crystal, symmetry, case, method, remark, result, experiment
Hf2TiN, Immm, -, PET-OMat-S (machine-learned potential), -, GH 69.70 GPa; Young's modulus E in the Hill approximation 179.6 GPa; polycrystalline Poisson's ratio ν (Hill average) 0.288; vL (polycrystal) 4.692 km s⁻¹; polycrystalline shear wave velocity 2.560 km s⁻¹; Debye temperature from elastic constants 334.9 K, -
InCdVBr6, P312, -, HISS, -, DOS near EF (about ±0.2 eV) 0.059 states/eV per atom; spin polarization around the Fermi energy -76.31 %; maximum spin magnetic moment on a single atom 2.703 μ_B, -
Mg3HgSe4, P-43m, -, r²SCAN, -, harmonic mean of the directional hole effective masses 0.427 m₀, -
BaCaZn2Ge2, Imm2, -, optB88-vdW, doubtful: it includes the strain energy of another functional's geometry, mixing energy relative to BaZnGe and CaZnGe in the P63/mmc structure 33.98 meV per atom, -
HgZn4SSe4, R3m, biaxially strained by +1% in the (10-10) plane, Stillinger-Weber (force field), -, strain energy 1.541 meV per atom; direction-averaged in-plane stress σip (positive for tension) 1.065 GPa, -
Co2ZrGe2, I4/mmm, biaxially strained by -0.8% in the (110) plane, r2SCAN+rVV10, -, DOS near EF (about ±0.2 eV) 0.522 states/eV per atom; strain energy 2.107 meV per atom; direction-averaged in-plane stress σip (positive for tension) -3.019 GPa, -
Sc5InN6, P2/m, -, LDA (VWN), -, calculated band gap 0.43 eV, -
W2Se3Te, P3m1, -1.5% biaxial strain in the (0001) plane, optB88-vdW, -, lowest optical phonon frequency at Γ (imaginary shown as negative) 21.77 cm^-1, -
Hg3CdSe2Te2, Pmm2, -, SOGGA, -, mean atomic volume 31.2 Å3/atom, -
MgLa2N2, I4/mmm, -, PBEsol, -, formation energy from the elements -1.08 eV atom⁻¹, -
GaAl3P2As2, R3m, -, r2SCANh, -, calculated lowest direct band-gap energy E_dir 2.505 eV, -
PdCd2, I4/mcm, -, rSCAN, -, mean atomic volume 19.8 Å3/atom, -
GaBr2, C2/m, -, rVV10, -, mean atomic volume 32.0 Å3/atom, -
Ca2PbBr6, C2/m, "+2.4% biaxial strain in (001), no Poisson relaxation", RS-DDH+SOC, -, calculated band gap 4.64 eV, -
rock-salt HfN, Fm-3m, +2.4% uniaxial strain along [111], PBEsol, -, mean atomic volume 11.4 Å3/atom, unstrained HfN (Fm-3m): volume 11.53 Å³/atom (diffraction)
MnZn2CoSe4, P-42m, -, PBEsol, doubtful, formation energy from the elements -0.36 eV atom⁻¹, -
TiAl3-type Pd3In, I4/mmm, -, PBEsol, -, lowest optical phonon frequency at Γ (imaginary shown as negative) 138.2 cm^-1, -
Ge3SiO8, P2/m, -, r²SCAN, -, mean atomic volume 8.9 Å3/atom, -
CrIrTe, Cmcm, -, r2SCAN+rVV10, -, DOS near EF (about ±0.2 eV) 0.357 states/eV per atom, -
Ga2AlN2Sb, Cm, -, N12, -, mean atomic volume 14.7 Å3/atom, -
V3B2, P4/mbm, -, HISS, -, mean atomic volume 9.5 Å3/atom, volume 10.02 Å³/atom (diffraction)
HfTaW2Mo4, P4/mmm, -, r²SCAN, -, "ρab (phonon-limited, 300 K) 5.384 μΩ-cm; ρc (phonon-limited, 300 K) 5.237 μΩ-cm; total EPC strength λ 0.256; 300 K electron mean free path 15.67 nm", -
Mg3Cu2Zn, Cmmm, same cell size and shape as Mg3Au2Zn, r²SCAN, -, "DOS near EF (about ±0.2 eV) 0.291 states/eV per atom; orientationally averaged unscreened plasma frequency 7.844 eV; bulk resistivity × MFP, directional mean 9.895 10⁻¹⁶ Ω m²", -
CaNi3Al2, P6/mmm, -, PBEsol, -, bulk modulus 116 GPa, -